Simulation summary

crystal & symmetry & case & functional & remark & net moment [μB per atom] & experimental value \\
\hline
Fe4O8VZn & Imm2 & - & r2SCAN & - & 0.09 & - \\
MgMn3Zn4O8 & Cm & - & r2SCAN & - & 0.31 & - \\
AlGa3V5 & P63/mcm & - & PBE & - & 0.00 & - \\
Li4NiO7Si2 & Cc & - & r2SCAN & - & 0.14 & - \\
iron(II) chloride & Fm-3m & - & PBEsol & not the ground state & 1.33 & FeCl2 (R-3m): saturation moment per atom = 1.467 μB (single crystal, in a saturating field, 4.2 K, saturation magnetisation above the metamagnetic transition) \\
Br6CdNi2 & - & isolated sheet & PBE+U & - & 0.44 & - \\
Mn3OPt & P-4m2 & - & TPSS & doubtful & 0.00 & - \\
tetrataenite (FeNi) & - & -2% biaxial strain in the (001) plane & PW91 & - & 1.52 & unstrained Fe0.5Ni0.5 (alloy, Fm-3m): saturation moment per atom = 1.69 μB (experimental value quoted from Swartzendruber et al.) \\
CoFe2Ni & Fm-3m & at 3 GPa & PBEsol & - & 1.95 & - \\
Fe2NiPt & Pmmm & +4.5% biaxial strain in the (010) plane & revPBE & - & 1.69 & - \\
Cr2O5Si & Cmc21 & - & PBE+U & - & 0.75 & - \\
BiTe4V & P2/m & - & PBEsol & - & 0.14 & - \\
FeGe4Mn3 & R3 & at 2 GPa & PBEsol & - & 0.89 & - \\
MnFeGe2 & P6/mmm & +1% biaxial strain in the (0001) plane, other dimensions held & LDA & - & 0.68 & - \\
CsGe3O9V & P-6c2 & - & r2SCAN & - & 0.00 & - \\
CdNi3O4 & Pm-3m & +1% uniaxial strain along [111] & PBE & doubtful & 0.74 & - \\
rock-salt neodymium monosulfide & - & - & SCAN & - & 1.76 & - \\
CuF8Mn3 & P2/m & - & PBEsol & - & 0.33 & - \\
cubic GdNiSb & - & - & PBE & - & 2.33 & - \\
F6MnTl2 & P42/mnm & - & PBE+U & - & 0.48 & - \\
CrVO4 & Cmmm & - & LDA & - & 0.49 & - \\
CoFe7 & Cmmm & +2.4% shear strain between [010] and [001] & PBE & - & 2.30 & - \\
CrHf2N5Nb2 & R3m & -4.5% biaxial strain in the (0001) plane, other dimensions held & PBEsol & - & 0.19 & - \\
FeMnNiPt & Cmmm & at 1.5 GPa & r2SCAN & - & 1.57 & - \\
Br2Cr2IP & Pmm2 & +1.5% shear strain between [100] and [001] & LDA & - & 1.00 & - \\
MnMoZr & Amm2 & - & PBE & - & 0.00 & - \\
MnMo & Cmmm & -1% uniaxial strain along [100] & PW91 & - & 0.65 & - \\
GeLuNi & Pnma & - & PBE & - & 0.00 & - \\
CoHf2Pt3Si4 & C222 & - & PBE & - & 0.09 & - \\
FeNaO2Rb & C2/c & - & PBE+U & - & 0.00 & - \\
LaO6RuSr2 & R-3 & +3% biaxial strain in the (11-20) plane, other dimensions held & PBE0@PBE & - & 0.30 & - \\
B6Co21Ni2 & Fm-3m & - & PBE & - & 0.91 & - \\